DFT results

Co<sub>3</sub>Nb<sub>3</sub>Ge<sub>2</sub>Si (space group P-62m, no. 189) (-2% isotropic strain within the (10-10) plane) was studied in PET-OMat-S (machine-learned potential), where its elastic strain energy equals 10.97 meV atom⁻¹ and its mean in-plane stress σ<sub>∥</sub> (positive = tensile) equals -6.417 GPa.
ZrHfO<sub>4</sub> (space group P2<sub>1</sub>, no. 4) (-1.6% isotropic strain within the (100) plane) was studied in revPBE (remark: doubtful), where its average electron effective mass equals 1.67 m_0.
Within DFT-PBEsol, zinc-blende GaAs is found to have a directionally averaged hole effective mass (harmonic mean) of 0.066 m_0. Experiment gives it a hole mass of 0.5 m_e (averaged).
ThOSe (space group P4/nmm, no. 129) was studied in DFT-PBEsol (remark: without LO-TO splitting), where its maximum zone-center phonon frequency (no LO-TO splitting) equals 441 1/cm.
Within DFT-PBEsol, Sc2Sb2S3Te3 (space group Cm) is found to have a density ρ of 5.040 g/cm³, an average nearest-neighbor distance of 2.684 Å, a lattice parameter a of 19.62 Å, a unit-cell parameter b of 3.987 Å, a length of lattice vector c of 6.894 Å and a conventional unit-cell parameter β of 96.81 °.
NiAs-type MoN (space group P63/mmc) (+4.5% shear strain between [11-20] and [0001]) was studied in DFT-PBEsol, where its DOS near E<sub>F</sub> (about ±0.2 eV) equals 0.471 states/eV per atom, its mean Fermi velocity ⟨v<sub>F</sub>⟩ equals 6.802 10⁵ m/s, its elastic strain energy equals 18.49 meV atom⁻¹ and its shear stress equals 13.23 GPa.
Within HSE06@PBE, pyrochlore Y2Ge2O7 (space group Fd-3m) (+1.2% uniaxial strain along [111]) is found to have a calculated band gap of 5.0 eV.
Within DFT-PBE, Ca2Ni12As7 (space group P-6) is found to have an enthalpy of formation of -0.5 eV/atom.
Within DFT-PBE, α-GeTe (space group R3m) (+2.25% biaxial strain in the (0001) plane) is found to have a cell volume per atom of 29 Å^3/atom. As measured, unstrained GeTe (Fm-3m) has a volume of 27.27 Å³/atom (diffraction).
B2 CuTi (P4/mmm before relaxation) was studied in DFT-PBE, where its net magnetization equals 0.4 μB/atom.
wurtzite AlP (space group P63mc) was studied in DFT (r2SCAN), where its directionally averaged hole effective mass (harmonic mean) equals 0.474 m_0, its VRH shear modulus G equals 50.61 GPa, its isotropic Young's modulus in the Voigt–Reuss–Hill (VRH) scheme equals 128.1 GPa, its elastic stiffness constant C<sub>11</sub> equals 165.6 GPa and its elastic stiffness constant C<sub>12</sub> equals 61.76 GPa.
Ge<sub>3</sub>Sn (space group P2<sub>1</sub>/m, no. 11) was studied in DFT (r2SCAN), where its average distance from the Sn site to its 4 nearest neighbors equals 2.664 Å.
A sheet of MoSe2 (-1% biaxial strain in its plane) was studied in DFT (r2SCAN), where its E<sub>vac</sub> − E<sub>VBM</sub> equals 5.5 eV.
Pt3Zn3Sn2 (space group Pmm2) (+1% biaxial strain in the (010) plane) was studied in PET-MAD-S 1.6 (machine-learned potential), where its cell volume per atom equals 17 Å^3/atom.
Within MACE-MPA-0 (machine-learned potential), Al<sub>6</sub>PAs<sub>3</sub>Sb<sub>2</sub> (space group P3m1, no. 156) is found to have a lowest zone-center optical phonon frequency (negative if imaginary) of 43.79 1/cm.
SnSb (space group P4/mmm, no. 123) ([110] axis strained by +1.5%, remaining dimensions unchanged) was studied in WC, where its DOS near E<sub>F</sub> (about ±0.2 eV) equals 0.557 states/eV per atom and its uniaxial stress (+ tensile, − compressive) equals 1.207 GPa.